Simulation summary

KYF4 (R-3m); PBE; unit cell dimension a: 4.026 Å; c-axis length: 21.12 Å; calculated density: 3.427 g/cm^3; mean nearest-neighbour (NN) spacing: 2.317 Å; shortest nearest-neighbor distance: 2.158 Å [lab value: KYF4 (phase not stated): density 3.6 g/cm³]
ordered Sn0.25Ge0.75 (P6_3mc, No. 186); r2SCAN; unit cell dimension a: 4.179 Å; c-axis length: 13.69 Å
ordered In0.125Ga0.5Al0.375Sb0.75As0.25 (Pm, No. 6); PBEsol; unit cell dimension a: 7.426 Å; lattice parameter b: 4.290 Å; c-axis length: 14.21 Å
α-quartz SiO2 (P3121); PBEsol; unit cell dimension a: 4.948 Å; c-axis length: 5.441 Å; calculated density: 2.595 g/cm^3; mean nearest-neighbour (NN) spacing: 1.621 Å; shortest nearest-neighbor distance: 1.621 Å [lab value: a = 4.913, c = 5.405 Å (α-quartz), density 2.65 g/cm³ (β-quartz (low-temperature, trigonal), 298 K)]
zinc chromite (ZnCr2O4) (I4_1/amd, No. 141), N(O), sublattice concentration 1/16; r2SCAN; unit cell dimension a: 5.903 Å; c-axis length: 8.232 Å; average bond length at the dopant site (4 nearest neighbors): 1.943 Å; ΔV_atom/V_atom: -0.257 %
AlGa2P3 (I-4m2, No. 119), Mg(Ga), doped with 10% magnesium; PBEsol; unit cell dimension a: 3.877 Å; c-axis length: 16.32 Å; average bond length at the dopant site (4 nearest neighbors): 2.482 Å; ΔV_atom/V_atom: 1.153 %
shandite-type Pb2Rh3Se2; r2SCAN; unit cell dimension a: 5.774 Å; c-axis length: 14.62 Å [lab value: a = 5.724 Å (X-ray diffraction)]
NbTa3TiC5 (R3m, No. 160); PBEsol; unit cell dimension a: 3.126 Å; c-axis length: 38.23 Å
MnNbC (Pnc2, No. 30), P(C) (next to 2 Mn and 4 Nb), sublattice concentration 1/8; PBEsol; unit cell dimension a: 5.208 Å; lattice parameter b: 4.631 Å; c-axis length: 6.045 Å; average bond length at the dopant site (6 nearest neighbors): 2.302 Å; ΔV_atom/V_atom: 4.679 %
ZnTe (F-43m); LDA; unit cell dimension a: 6.006 Å; calculated density: 5.916 g/cm^3; mean nearest-neighbour (NN) spacing: 2.601 Å; average distance from Zn to its 4 nearest neighbors: 2.601 Å [lab value: a = 6.1 Å (cubic), density 5.72 g/cm³ (cubic, 298 K)]
alpha-ThSi2-type LaSi2 (I41/amd), Ge substituting for Si, 1 in 20; PBE; unit cell dimension a: 4.340 Å; c-axis length: 13.93 Å; average bond length at the dopant site (3 nearest neighbors): 2.492 Å; ΔV_atom/V_atom: 0.574 %
Na2HgO2 (I4/mmm); PBE; unit cell dimension a: 3.475 Å; c-axis length: 13.46 Å [lab value: a = 3.42, c = 13.32 Å (diffraction)]
hexagonal sodium bismuthide (P6_3/mmc, No. 194); PBEsol; unit cell dimension a: 5.409 Å; c-axis length: 9.624 Å; calculated density: 3.786 g/cm^3; mean nearest-neighbour (NN) spacing: 3.162 Å; shortest nearest-neighbor distance: 3.123 Å [lab value: a = 5.448, c = 9.655 Å (Na3As type), density 3.7 g/cm³ (hexagonal, calculated density)]
rubidium niobate (RbNbO3) (P4mm, No. 99); PBE; unit cell dimension a: 3.845 Å; c-axis length: 5.747 Å
cotunnite (PbCl2) (Pnma); PBEsol; unit cell dimension a: 7.539 Å; lattice parameter b: 4.484 Å; c-axis length: 9.067 Å [lab value: a = 7.605 Å (compiled crystal data, on the paper's own axes)]
ordered Sn0.25Si0.75 (P3m1, No. 156); PBE; unit cell dimension a: 4.051 Å; c-axis length: 6.732 Å; calculated density: 3.522 g/cm^3; mean nearest-neighbour (NN) spacing: 2.436 Å; d_min (non-H atoms only): 2.374 Å
LiNa2F3 (P-3m1, No. 164), Mg(Li), sublattice concentration 1/4; PBE; unit cell dimension a: 3.235 Å; c-axis length: 8.137 Å; average bond length at the dopant site (6 nearest neighbors): 2.080 Å; ΔV_atom/V_atom: 6.720 %
CuSnO2 (P4/nmm, No. 129); PBEsol; unit cell dimension a: 3.804 Å; c-axis length: 8.727 Å; calculated density: 5.634 g/cm^3; mean nearest-neighbour (NN) spacing: 2.091 Å; shortest nearest-neighbor distance: 1.958 Å
rhenium ditelluride (ReTe2) (Pa-3, No. 205); PBEsol; unit cell dimension a: 6.497 Å; calculated density: 10.69 g/cm^3; mean nearest-neighbour (NN) spacing: 2.677 Å; shortest nearest-neighbor distance: 2.677 Å [lab value: ReTe2 (orthorhombic, Pbca): density 9.712 g/cm³ (X-ray density)]
Zr2CN (R-3m, No. 166), Hf(Zr), sublattice concentration 1/14; r2SCAN; unit cell dimension a: 3.284 Å; c-axis length: 16.12 Å; average bond length at the dopant site (6 nearest neighbors): 2.298 Å; ΔV_atom/V_atom: -0.350 %
ordered CdTe0.5Se0.5 (P-4m2, No. 115); r2SCAN; unit cell dimension a: 4.494 Å; c-axis length: 6.326 Å
delafossite CuRhO2 (R-3m); r2SCAN; unit cell dimension a: 3.089 Å; c-axis length: 17.07 Å; calculated density: 7.008 g/cm^3; mean nearest-neighbour (NN) spacing: 1.887 Å; shortest nearest-neighbor distance: 1.833 Å [lab value: a = 3.075, c = 17.165 Å (CsCl2I type)]
Al3Li, (111)-cut slab, film thickness ~12 Å; PBEsol; unit cell dimension a: 5.659 Å; mean nearest-neighbour (NN) spacing: 2.800 Å; thickness excluding van der Waals radii: 9.628 Å
cobalt aluminide (CoAl) (C2/m, No. 12); PBE; unit cell dimension a: 8.469 Å; lattice parameter b: 3.856 Å; c-axis length: 4.942 Å; calculated density: 5.901 g/cm^3; mean nearest-neighbour (NN) spacing: 2.427 Å; β angle of the conventional unit cell: 116.0 degrees [lab value: CoAl (Pm-3m): density 6.1 g/cm³]
Ga3SbAs2 (P3m1, No. 156); PBE; unit cell dimension a: 4.188 Å; c-axis length: 10.26 Å; calculated density: 5.123 g/cm^3; mean nearest-neighbour (NN) spacing: 2.525 Å; shortest nearest-neighbor distance: 2.492 Å
ordered Ga0.5Al0.5N (R3m, No. 160), C(N) (next to 1 Al and 3 Ga), sublattice concentration 1/14; PBE; unit cell dimension a: 3.166 Å; c-axis length: 15.63 Å; average bond length at the dopant site (4 nearest neighbors): 1.965 Å; ΔV_atom/V_atom: 0.964 %
rhombohedral gallium fluoride, Co(Ga), sublattice concentration 1/8; r2SCAN; unit cell dimension a: 4.941 Å; c-axis length: 13.13 Å; average bond length at the dopant site (6 nearest neighbors): 1.910 Å; ΔV_atom/V_atom: 0.366 %
GeSb2Se4 (R3m, No. 160), As(Se) (next to 6 Sb), sublattice concentration 1/16; rev-vdW-DF2; unit cell dimension a: 4.009 Å; c-axis length: 38.84 Å; average bond length at the dopant site (6 nearest neighbors): 2.934 Å; ΔV_atom/V_atom: -1.204 %
ordered In0.5Al0.5N (Pmn2_1, No. 31), O(N) (next to 3 Al and 1 In), doped with 12.5% oxygen; r2SCAN; unit cell dimension a: 3.283 Å; lattice parameter b: 5.956 Å; c-axis length: 5.285 Å; average bond length at the dopant site (4 nearest neighbors): 2.076 Å; ΔV_atom/V_atom: 1.314 %
MoSeTe (P-6m2), As substituting for Se, under -0.75% of biaxial strain in the (0001) plane, 12.5% As; rev-vdW-DF2; unit cell dimension a: 3.358 Å; c-axis length: 13.42 Å; average bond length at the dopant site (3 nearest neighbors): 2.546 Å; ΔV_atom/V_atom: -1.743 %
α-tantalum hemicarbide, B(C), sublattice concentration 1/9; PBEsol; unit cell dimension a: 3.102 Å; c-axis length: 4.939 Å; average bond length at the dopant site (6 nearest neighbors): 2.210 Å; ΔV_atom/V_atom: 0.556 %
strontium cerate (SrCeO3) (P3m1, No. 156); PBEsol; unit cell dimension a: 3.819 Å; c-axis length: 5.952 Å; calculated density: 6.089 g/cm^3; mean nearest-neighbour (NN) spacing: 2.282 Å; shortest nearest-neighbor distance: 2.129 Å [lab value: SrCeO3 (perovskite, Pnma): density 5.854 g/cm³ (from unit-cell volume)]